Simulation summary

DFT (r2SCAN) gives the (10-10) surface of YTaN2 (R-3m) (4.6 Å film) a work function of 3.5 eV.
hybrid DFT (HSE06) predicts that substitutional Sb (Sb_Bi) in rhombohedral Bi (R3̄m) (site fraction 1/32) (remark: doubtful) has a density of states within about 0.4 eV of the Fermi level of 0.109 states/eV per atom.
DFT (PBEsol) predicts that Sb replacing Ge (Sb_Ge) (site 1 of 11) in SnGe₁₁ (Pm) (site fraction 1/44) (remark: doubtful) has a density of states within about 0.4 eV of the Fermi level of 0.111 states/eV per atom.
DFT (r2SCAN) predicts that Ni replacing Hg (Ni_Hg) in HgTe (F4̄3m) (site fraction 1/16) has a substitution energy of 0.8 eV.
rVV10 predicts that a neutral Te-on-Pt antisite (Te_Pt) (site 4 of 4) in ordered PtSe₁.₅Te₀.₅ (P3m1) (36-atom simulation cell, with respect to the elemental phases) has a formation energy of 1.4 eV.
DFT (LDA) gives ordered TlCl₀.₆Br₀.₄ (C2/m) (remark: doubtful: it includes the strain energy of another functional's geometry) a formation energy of -1.0 eV per atom.
r²SCAN+SOC predicts that the neutral H interstitial (Hᵢ) in rock-salt LaSb (32-atom host supercell, Sb-rich regime) has a formation energy of 0.8 eV.
vdW-DF2 gives Pd₈SbSe₂ (100) (C2/m) (t_film = 20.9 Å) a density of states within about 0.2 eV of the Fermi level of 0.472 states/eV per atom.
SevenNet-l3i5 (machine-learned potential) gives Mg₃PdIn (C2/m) a lowest optical phonon at the zone centre (negative if imaginary) of 52.29 cm⁻¹.
DFT (r2SCAN) gives monoclinic wolframite-type CuWO₄ (010) (t_film = 16.6 Å) (remark: not the ground state; doubtful: two programs disagree under PBEsol) a magnetic moment of 0.2 μB per atom.
DFT (r2SCAN) predicts that W replacing Ru (W_Ru) in Ru₂Al₃ (I4/mmm) (site fraction 1/10) has a density of states within about 0.4 eV of the Fermi level of 0.280 states/eV per atom.
Measurements on Ni3V2O8 (Cmce) find an ordered moment of 2.4 μB (single crystal, for Ni, 0.1 K, single-crystal neutron diffraction). mBJ predicts that Ni₃V₂O₈ (Cmce) has a largest spin moment on one atom of 1.761 μB.
DFT (LDA) gives ZnAl (100) (P4/nmm) (t_film = 9.8 Å) (remark: doubtful) a density of states within about 0.2 eV of the Fermi level of 0.300 states/eV per atom.
DFT (PBEsol) gives V₅Mo (110) (C2/m) (t_film = 11.0 Å) a surface energy of 3.1 J/m².
In experiments on NiCo (alloy, Fm-3m), the ordered moment is 1.8 μB (for Co, neutron diffuse scattering). r²SCAN+rVV10 gives NiCo (P2/m) a density of states within about 0.4 eV of the Fermi level of 0.971 states/eV per atom, a spin polarisation near the Fermi level of -72.46 % and a largest spin moment on one atom of 1.965 μB.
PET-OMat-S (machine-learned potential) gives Ag₂GeS₂Se (110) (Cmc2₁) (t_film = 6.0 Å) a surface energy of 0.2 J/m².
PET-MAD-S 1.6 (machine-learned potential) predicts that ordered In₀.₅Ga₀.₅F₃ (R3̄) has a lowest optical phonon at the zone centre (negative if imaginary) of 137.5 cm⁻¹.
DFT (r2SCAN) gives Zr replacing Y (Zr_Y) in YFeSi (P4/nmm) (site fraction 1/8) a density of states within about 0.4 eV of the Fermi level of 0.764 states/eV per atom.
DFT (r2SCAN) predicts that Cs₂RbFeF₆ (110) (Fm3̄m) (t_film = 13.0 Å) has an ionization energy of 5.8 eV.
MS-PBEl gives In4HgTe3 (P2/c) a density of states within about 0.4 eV of the Fermi level of 0.373 states/eV per atom.
DFT (PBEsol) gives FePd₇ (Fmmm) a density of states within about 0.4 eV of the Fermi level of 1.126 states/eV per atom, a spin polarisation near the Fermi level of -17.90 % and a largest spin moment on one atom of 3.337 μB.
EAM (force field) predicts that Fe2Co3Pt5 (P4/mmm) has a volume of 13 Å³ per atom.
BEEF-vdW gives Au₆Cu₅ (001) (Immm) (t_film = 17.8 Å) a density of states within about 0.2 eV of the Fermi level of 0.286 states/eV per atom.
WC predicts that a (100) film of TaV₅C₄ (approximately 12 Å thick, indexed in the ordered unit cell, with W on the outermost V sites) has a density of states within about 0.2 eV of the Fermi level of 0.652 states/eV per atom.
DFT (PBEsol) predicts that Ba₂TaRuO₆ (P4/mmm) has a density of states within about 0.4 eV of the Fermi level of 0.272 states/eV per atom and a largest spin moment on one atom of 0.000 μB.
optB88-vdW predicts that a neutral missing Y atom (V_Y) (next to 4 Cu and 4 Pd) in Y₃PdCu₂ (P4/mmm) (24-atom simulation cell, with respect to the elemental phases) (remark: doubtful: it includes the strain energy of another functional's geometry) has a formation energy of 2.3 eV.
DFT (PBEsol) predicts that TiTaSb (I4/mmm) has a density of states within about 0.4 eV of the Fermi level of 0.647 states/eV per atom.
DFT (PBEsol) predicts that KIn5S8 (C2/m) has a calculated widest gap near the Fermi level of 1.362 eV and a calculated gap between filled and empty levels of 1.362 eV.
DFT (PBEsol) predicts that Hg₂Zn₃SeTe₄ (R3m) (remark: without LO-TO splitting) has a highest zone-center phonon of 217 cm⁻¹.
PET-OMat-S (machine-learned potential) gives CdZn₄S₂Te₃ (Cm) a formation energy of -0.6 eV per atom.
MS-B86bl predicts that Bi replacing W (Bi_W) (next to 6 Se) in TaWSSe₃ (P3m1) (site fraction 1/6) (remark: doubtful: it includes the strain energy of another functional's geometry) has a substitution energy of 4.0 eV.
PBEsol+DMFT predicts that W3MoCrN5 (P3m1) has a largest lasting moment of a d shell in the paramagnet of 1.472 μB and a largest instantaneous moment of a d shell of 2.410 μB.